Q: What does PET-OMat-S (machine-learned potential) give for Ta4Co6RhCu (Cm) (remark: without LO-TO splitting)?
A: The highest phonon wavenumber at q = 0 (without LO–TO splitting) is 365 cm⁻¹.

In the lab, unstrained GaAs (F-43m) shows a highest zone-centre phonon of 268.2 cm⁻¹ (far-infrared ellipsometry).
Task: estimate the GFN1-xTB (tight binding) result for cubic gallium arsenide ((001)-plane biaxial strain: -2.4%) (remark: without LO-TO splitting).
Answer: highest phonon wavenumber at q = 0 (without LO–TO splitting) 223 cm⁻¹

Q: What does PET-OMat-S (machine-learned potential) give for ordered Hf0.4Zr0.6N (C2/m) (remark: without LO-TO splitting)?
A: The highest phonon wavenumber at q = 0 (without LO–TO splitting) is 502 cm⁻¹.

Q: What does PBEsol give for GaAlB2N4 (Cm) (remark: without LO-TO splitting)?
A: The highest phonon wavenumber at q = 0 (without LO–TO splitting) is 1016 cm⁻¹.

Q: What does PBEsol give for YScInN3 (I4mm) (remark: without LO-TO splitting)?
A: The highest phonon wavenumber at q = 0 (without LO–TO splitting) is 576 cm⁻¹.

Experimentally, AlN (F-43m) has a highest zone-centre phonon of 646 cm⁻¹ (film, infrared spectroscopic ellipsometry).
Task: estimate the PBEsol+D3 result for aluminum nitride (P63/mmc) (+1.5% uniaxial strain parallel to [11-20]) (remark: without LO-TO splitting).
Answer: highest phonon wavenumber at q = 0 (without LO–TO splitting) 792 cm⁻¹

Q: What does PET-OMat-S (machine-learned potential) give for Mg3Cd3Zn2S8 (C2/m) (remark: without LO-TO splitting)?
A: The highest phonon wavenumber at q = 0 (without LO–TO splitting) is 315 cm⁻¹.

Q: What does r2SCAN give for ordered Si0.5Ge0.25Sn0.25 (P-4m2) (remark: without LO-TO splitting)?
A: The highest phonon wavenumber at q = 0 (without LO–TO splitting) is 382 cm⁻¹.